Calculated properties

compound & symmetry & theory & lattice parameter along the a axis [Å] & c lattice constant [Å] & ρ$_{calc}$ [g/cm³] & average nearest-neighbor distance [Å] & shortest Fe nearest-neighbour distance [Å] & distance from Fe to its farthest first-shell neighbor [Å] & experiment \\
\hline
rhombohedral BiFeO3 & R3c & DFT-PBE & 5.619 & 14.01 & 8.134 & 2.026 & 1.955 & 2.167 & a = 5.582, c = 13.878 Å (diffraction), density 8.38 g/cm³ (bulk) \\